## Y$_{2}$O$_{2}$(O$_{2}$) (C2/m)
r²SCANh results
V/N: 13 A^3/atom
experimental value: Y2O2(O2) (P21/c): volume 17.16 Å³/atom (diffraction)

## GeMoSe$_{5}$ (P1)
r²SCAN+rVV10 results
V/N: 27 A^3/atom